Calculations on Ga2KGe2 (space group I4/mmm) with r²SCAN+rVV10 yield a magnetic moment of 0.00 μB per atom.
With a learned potential, harmonic, on a structure that the potential relaxed and DFT didn't, we obtain for SnAgCsSe3 (space group Cmcm) (element: Cs) a minimum optical mode frequency at Γ from a machine-learning force field (MLFF, imaginary modes negative) of -65 cm^-1, an ω_max(Γ) (MLIP, no LO-TO splitting) of 212 cm^-1, a MLIP-predicted frequency of the softest cell-doubling mode (negative for an unstable mode) of -65 cm^-1, an imaginary soft-mode frequency from an ML potential (most negative value, 0 if none) of -65 cm^-1 and a highest phonon frequency from a machine-learned interatomic potential of 220 cm^-1.
As measured, Li2TiO3 (C2/c) has a volume of 8.86 Å³/atom (diffraction). With DFT (r2SCAN), we obtain for lithium metatitanate (space group Imm2) a cell volume per atom of 8.6 Å³ per atom.
Calculations on BaCa3Hg4 (space group P4/mmm) with DFT (r2SCAN) yield a resistivity ρ at 300 K of 21.9 uOhm cm.